First-principles data

- Tl4ZnTe3 (Iba2): r2SCAN+rVV10 bulk modulus B_0 25 GPa
- tetragonal Heusler Mn2RhSn: r²SCAN total magnetic moment per atom 0.00 μB/atom; vs experiment: saturation moment per atom 0.4925 μB (inverse tetragonal Heusler, 1.8 K, SQUID magnetometry)
- α-germanium telluride (R3m): LDA total magnetic moment per atom 0.00 μB/atom
- orthorhombic Rb2LuYO4 (Pmma): r²SCAN calculated E_gap 4.11 eV
- trigonal BaB2O3F2 (P31m): HSE06 calculated E_gap 8.93 eV
- K2NiFeCl6 (P21/c): r2SCAN+U+rVV10 calculated smallest valence-to-conduction band separation at the same k-point 2.25 eV
- Mg2Pb (Fm-3m): PBE total magnetic moment per atom 0.00 μB/atom
- B2SeS (R3m): r²SCAN calculated E_gap 2.44 eV
- orthorhombic vanadium tetrafluoride (VF4) (Fdd2): r2SCAN+U+rVV10 maximal altermagnetic spin-splitting energy 0.07 eV, mean altermagnetic spin-splitting energy ⟨ΔE⟩ 0.013 eV, energy gain of the most stable altermagnetic configuration over the lowest non-altermagnetic one 0.9 meV per magnetic atom
- rock-salt AgCl (Fm-3m): HSEsol calculated smallest valence-to-conduction band separation at the same k-point 4.49 eV, density ρ 5.78 g/cc, ΔE vs. competing phases -84 meV atom⁻¹; vs experiment: smallest direct gap 5.15 eV, density 5.6 g/cm³ (cerargyrite)
- tetragonal SrCu2S2 (I4/mmm): HSEsol E_form -1.11 eV/atom
- tetragonal Nb2Ir2GaAs (P-4m2): r²SCAN total magnetic moment per atom 0.00 μB/atom
- rhombohedral TiNb3O6 (R-3): r²SCAN density ρ 5.37 g/cc, ΔE vs. competing phases -65 meV atom⁻¹, E_coh 6.89 eV/atom
- KPdSbO5 (C2/m): r2SCAN+rVV10 E_form -1.29 eV/atom
- perovskite sodium nickel fluoride: r²SCAN largest atomic magnetic moment 1.69 μB, saturation magnetisation μ_0M_s 0.00 T, energy of the lowest non-ferromagnetic order relative to the ferromagnetic state -63 meV per magnetic atom; vs experiment: ordered moment 2 μB (orthorhombic, for Ni, 4.2 K); NaNiF3 (phase not stated): saturation moment per atom 0.0118 μB (in a saturating field, 77 K, weak ferromagnetic moment of canted antiferromagnet)
- orthorhombic KCaBi (Pnma): r2SCAN with spin-orbit coupling VB-edge spin splitting Δ_v from r2SCAN 0.000 meV, r2SCAN Rashba coefficient α_R at the valence band maximum 0.00 eV Å, conduction-band-edge spin splitting calculated with r²SCAN 0.000 meV, r²SCAN conduction-band-edge Rashba constant 0.00 eV Å, valley splitting at the valence band maximum (r2SCAN) 0.000 meV